Simulation summary

formula & space group & case & theory & remark & ionization energy [eV] & experimental value \\
\hline
MgCd3S2Se2 & R3m & (11-20) surface, 8.4 Å film & HSE06 hybrid DFT & - & 6.47 & - \\
InClBr$_{2}$ & No. 1 & sheet, 2 ML & r2SCAN+rVV10 & - & 7.71 & - \\
stannous chloride (SnCl$_{2}$) & No. 12 & sheet, 2 ML & TASK & doubtful: the cells may differ in a second way, such as a distortion that only some of them made, so their differences needn't come from the stated change & 6.57 & SnCl2 (Pnma): ionisation energy = 6.6 eV (film, UPS) \\
CsAuTe$_{2}$Se (010) surface & No. 15 & d$_{slab}$ = 13.2 Å & EV93 & - & 3.65 & - \\
bismuth selenobromide (BiSeBr) & No. 186 & sheet, 4 ML & PBEsol+D3 & doubtful & 6.48 & - \\
ordered Cd$_{0.4}$Zn$_{0.6}$S$_{0.6}$Se$_{0.4}$ (100) surface & No. 44 & d$_{slab}$ = 7.9 Å & r2SCAN meta-GGA & - & 6.07 & - \\
Cs$_{2}$HfCl$_{4}$Br$_{2}$ (001) surface & No. 12 & d$_{slab}$ = 12.2 Å & HSE06 hybrid DFT & - & 7.27 & - \\
H$_{2}$P$_{2}$ZrO$_{6}$ & No. 147 & sheet, 2 ML & HSE06+D3 & - & 7.74 & - \\
aluminum selenide (Al$_{2}$Se$_{3}$) & - & (110) film, roughly 7 angstroms thick & DFT (PBEsol) & - & 6.17 & - \\
Ga5N2P2Sb & R3m & (11-20) surface, 3.6 Å film & DFT (PBEsol) & - & 5.32 & - \\
ordered GaSe$_{0.75}$S$_{0.25}$ & No. 8 & sheet, 2 ML & PBEsol+D3 & doubtful & 5.66 & - \\
KAuI4 & P21/c & (001) surface, 13.5 Å film & HISS & - & 6.45 & - \\
ScNbPt$_{2}$Sn$_{2}$ (100) surface & No. 31 & d$_{slab}$ = 4.4 Å & HSEsol & - & 4.38 & - \\
tetragonal yttrium niobate (001) surface & - & d$_{slab}$ = 10.9 Å & r2SCAN meta-GGA & - & 7.56 & - \\
lanthanum oxybromide (LaOBr) & - & (101) film, ~14 Å thick, outermost La replaced by Bi & DFT (PBEsol) & - & 5.48 & - \\
SrHOBr (11-20) surface & No. 186 & d$_{slab}$ = 8.3 Å & r2SCAN+D3(BJ) & - & 6.26 & - \\
ZnPbF$_{6}$ (11-20) surface & No. 148 & d$_{slab}$ = 13.1 Å & vdW-DF2 & - & 9.67 & - \\
InAl3As2Sb2 & P3m1 & (11-20) surface, 10.6 Å film & HSE03 & - & 5.05 & - \\
ordered Ge$_{0.2}$Si$_{0.8}$ (001) surface & No. 141 & 20.5 Å layer with hydrogen surface passivation & LAK & - & 4.99 & - \\
NiBi$_{2}$F$_{8}$ & - & neutral Bi monovacancy in a sheet, periodic cell with 33 atoms & HISS & doubtful & 9.81 & - \\
layered antiperovskite Na$_{4}$OI$_{2}$ (100) surface & - & d$_{slab}$ = 9.3 Å & HISS & - & 5.76 & - \\
germanium telluride (GeTe) & - & Se substitutional on Te in a sheet, with 6.25% selenium & DFT-LDA & - & 5.46 & - \\
Rb$_{2}$PdH$_{4}$ (100) surface & No. 139 & d$_{slab}$ = 12.0 Å & SOGGA & - & 4.46 & - \\
KCNSe & Pbcm & (010) surface, 10.0 Å film & HSE06@PBE & - & 6.22 & - \\
ordered BeSn$_{0.5}$Ge$_{0.5}$P$_{2}$ (100) surface & No. 82 & d$_{slab}$ = 10.5 Å & r2SCAN meta-GGA & doubtful: the cells may differ in a second way, such as a distortion that only some of them made, so their differences needn't come from the stated change & 5.19 & - \\
Ge$_{3}$SiC (010) surface & No. 8 & d$_{slab}$ = 7.3 Å & DFT (PBEsol) & - & 4.78 & - \\
ordered Ba$_{0.5}$Ca$_{0.5}$Te$_{2}$ (100) surface & No. 125 & d$_{slab}$ = 13.8 Å & DFT (PBEsol) & - & 4.43 & - \\
Ga5PAs2Sb2 & I-4m2 & (100) surface, 4.1 Å film & SOGGA & - & 4.76 & - \\
Fr$_{4}$HfTe$_{4}$ (110) surface & No. 121 & d$_{slab}$ = 5.5 Å & DFT (PBEsol) & - & 3.78 & - \\
NaRhS$_{2}$ (11-20) surface & No. 164 & d$_{slab}$ = 9.0 Å & mTASK & - & 4.38 & - \\
GdF3 & Pnma & (010) surface, 10.4 Å film & r2SCAN meta-GGA & - & 9.31 & - \\
SnO2 & P-3m1 & sheet, 2 layers & optB88-vdW & - & 8.36 & SnO2 (rutile, P42/mnm): ionisation energy = 8.5 eV \\